First-principles data

Compound  Symmetry  Case  measured  Theory  Remark  Result
ordered Sn0.25Si0.75O2  Immm  -2.25% uniaxial strain along [100]  -  HSE06@PBE  -  calculated smallest direct gap 5.962 eV
Ba2CdP2  Cmc21  -  -  PBEsol  -  calculated smallest direct gap 0.708 eV
Sr2Ag2PSb  P-6m2  at 1 GPa  -  HSE12  doubtful  calculated smallest direct gap 0.524 eV
BeCd3S4  I-42m  -1% uniaxial strain along [110]  -  AM05  -  calculated smallest direct gap 1.647 eV
carbon dioxide (CO2)  Cmce  at 0.5 GPa  CO2 (Pa-3) at ambient pressure: Poisson's ratio 0.26 (80 K); CO2 (solid, Pa-3) at ambient pressure: Young's modulus 13.12 GPa (80 K)  HSE06+D3  -  calculated smallest direct gap 8.866 eV; shear modulus (Hill average) 5.45 GPa; Young's modulus (Hill average) 14.04 GPa; Poisson's ratio (Hill average) 0.289
ordered Cs2KSb0.5P0.5  P-6m2  +2% uniaxial strain along [0001], other dimensions held  -  SCAN0  -  calculated smallest direct gap 1.528 eV
KZnInCl6  P312  -  -  LDA  -  calculated smallest direct gap 3.525 eV
Be3ZnSTe3  R3m  -  -  TASK  -  calculated smallest direct gap 2.825 eV
CsHgInF6  P312  -  -  SCAN0  -  calculated smallest direct gap 6.085 eV
Pb2InNbO6  Fm-3m  -  -  DD-r²SCANH  -  calculated smallest direct gap 4.012 eV
C4H7BrClNS2  Cc  -  -  SCAN0  -  calculated smallest direct gap 4.475 eV
YGeTaO6  P312  -3% biaxial strain in the (0001) plane  -  mBJ  -  calculated smallest direct gap 5.480 eV